First-principles data

[SevenNet-0 (machine-learned potential)] trigonal GeTiO4 in No. 164, 25% unlike-species pairs, P-3m1 ordering: cell volume per atom = 23.0 Å3/atom
[DFT-PBEsol] orthorhombic ordered Hf0.75Ti0.25O2 in No. 38: cell volume per atom = 10.5 Å3/atom
[r2SCAN+D3(BJ)] orthorhombic WTe2 (tungsten(IV) telluride) in No. 31, ε_[010] = -2%, uniaxial: cell volume per atom = 25.8 Å3/atom
[DFT-PBE] PbAs2S4 in Pnma: cell volume per atom = 23.7 Å3/atom; vs experiment: volume 23.16 Å³/atom (diffraction)